Formula & Symmetry & System & experiment & Functional & Remark & Result \\
\hline
GeSi$_{2}$N$_{4}$ & Pm & neutral vacant N site (VN) (site 2 of 8), 28-atom cell & - & DFT-LDA & doubtful & net μ$_{spin}$ per cell 0.126 μB; maximum local spin moment 0.018 μB \\
rutile GeO$_{2}$ (101) & P4$_{2}$/mnm & 7.3 Å film & - & DFT (PBEsol) & - & E$_{surf}$ 1.6 J m-2 \\
rhombohedral graphite (C) & R-3m & sheet, 1 layer & C (graphene, P63/mmc): work function 4.6 eV (monolayer) & DFT-LDA & doubtful & electron work function 4.5 eV \\
C40 TaSi$_{2}$ (0001) & - & 4.4 Å film & - & DFT (PBEsol) & - & E$_{surf}$ 2.4 J m-2 \\